Calculated properties

Calculations on cubic MgAgCdSn (space group #216) with revPBE+D3(BJ) yield a formation energy from the elements of 0.00 eV atom⁻¹. Calculations on antiperovskite Sc3AlC (space group Pm-3m) (on the lattice of Sc3GaC) with GGA-PBE yield a frequency of the lowest Γ-point optical mode (negative values denote imaginary frequencies) of 185.8 cm⁻¹. Calculations on hexagonal W5MoN6 (space group #187) (P = 20 GPa) with GGA-PBE yield a ΔV/V0 of -4.794 %. With PET-OMat-S (machine-learned potential), we obtain for rhombohedral NaAsSe2 (space group #166) a bulk modulus K of 40 GPa. Calculations on a 2D slab of WMoReS6 with r²SCAN yield an a-axis length of 3.175 angstrom, a b of 16.79 angstrom, a mean nearest-neighbour distance of 2.386 angstrom, a thickness between the outermost atoms of 3.129 angstrom, a minimum first-shell coordination distance d_min of W of 2.400 angstrom and a distance from W to its farthest first-shell neighbor of 2.415 angstrom. Measurements on InAs (F-43m) find a volume of 27.79 Å³/atom (diffraction). With r²SCAN+D3(BJ), we obtain for wurtzite InAs (space group P63mc) a volume of 28.1 Å^3/atom. Calculations on rhombohedral Li3Ti2Ir3B (space group #160) with GGA-PBEsol yield a density of states within about 0.2 eV of the Fermi energy of 0.647 states/eV per atom, a spin polarization around the Fermi energy of 2.60 % and a maximum local spin moment of 0.100 μ_B. With revTPSS, we obtain for hexagonal TiGe (space group #194) a density of states within about 0.2 eV of the Fermi energy of 0.304 states/eV per atom and a mean carrier speed at the Fermi energy of 3.239 10⁵ m/s.